Computed values

With rVV10, we obtain for trigonal TiPtTe4 (P-3m1) a bulk modulus of 43 GPa.
Calculations on NaLiIn2Se4 (I-4) with LDA yield a formation energy of -0.79 eV per atom.
Calculations on tetragonal ScZr3Al2 (P-4m2) (fixed ScZr3Sn2 cell) with AM05 yield a density of states within about 0.2 eV of the Fermi level of 0.882 states/eV per atom.
With HSE, we obtain for trigonal Mg3Cd3Se2Te4 (P3m1) (-1% (0001) biaxial strain) a calculated band gap of 1.70 eV.
With DD-RSH-CAM, we obtain for MgTe (Pmmn) a calculated smallest direct gap of 3.718 eV. When MgTe (F-43m) is measured, the band gap is 3.5 eV (quoted in the Experimental column of Table 1).
Calculations on tetragonal Cs2CdCl2Br2 (I4/mmm) with SOGGA yield a static dielectric constant of 7.9.
With BLYP+D3, we obtain for orthorhombic MgCdSSe (Pmm2) (-0.8% (010) biaxial strain) a calculated smallest direct gap of 1.792 eV.
With GGA-PBEsol, we obtain for tetragonal Mg4La (I4/m) a lattice constant a of 7.043 Å, a lattice constant c of 5.159 Å, a density of 3.065 g/cm³ and a mean distance to the nearest neighbour of 2.971 Å.
With r²SCAN, we obtain for Nb6CN5 (P-6m2) a resistivity from phonons at 300 K (in the basal plane) of 18.95 μΩ cm, a resistivity from phonons at 300 K (along c) of 65.81 μΩ cm, an electron-phonon coupling constant λ of 0.205 and an electrons' mean free path at 300 K of 11.10 nm.
Calculations on kesterite Cu2ZnGeS4 (I-4) with GGA-PBEsol yield a calculated smallest direct gap of 0.601 eV. Experimentally, it has a band gap of 2.11 eV (10 K, optical transmission).
Calculations on tetragonal PbTiO3 (P4mm) (under +1.5% shear between [001] and [100]) with r²SCAN yield a lowest optical phonon at the zone centre (negative if imaginary) of 99.09 cm⁻¹, a mean electronic relative permittivity of 5.935 and a long-wavelength refractive index (mean over directions) of 2.436. When unstrained PbTiO3 (P4mm) is measured, the electronic permittivity is 7 (300 K). When unstrained PbTiO3 (tetragonal, P4mm) is measured, the refractive index is 2.75 (at 589 nm).
Calculations on Sn3Pb3S2Se4 (C2) (-1% biaxial strain in the (010) plane) with r²SCAN yield an energy relative to the unstrained cell of 1.702 meV/atom and a mean in-plane stress, positive in tension of -0.972 GPa.